First-principles data

Y₅AlSb₆ (R3, No. 146) was studied in DFT (r2SCAN), where its volume equals 35.7 Å³ per atom.
Within PET-OMAD-S (machine-learned potential), Ag₂AuCu₂ (Cm, No. 8) is found to have a volume of 14.7 Å³ per atom.
GaGeTe (C2/m, No. 12) was studied in DFT (LDA), where its volume equals 26.6 Å³ per atom.
When PbO (P4/nmm) is measured, the volume is 19.88 Å³/atom (300 K, diffraction). PbO (P63mc) was studied in r2SCAN+rVV10+SOC, where its volume equals 20.9 Å³ per atom.
Sr₃Ga₄ (Immm, No. 71) was studied in DFT (r2SCAN), where its volume equals 28.8 Å³ per atom.
Within DFT (LDA), ZnMoN2 (P63/mmc) (-0.75% biaxial strain in the (10-10) plane) is found to have a volume of 9.4 Å³ per atom.
PtSnTe₃S (P3m1, No. 156) was studied in HSE06+D3(BJ), where its volume equals 24.1 Å³ per atom.
Within PET-MAD-S 1.6 (machine-learned potential), ordered CdS₀.₅Se₀.₅ (I4̄2d, No. 122) is found to have a volume of 27.0 Å³ per atom.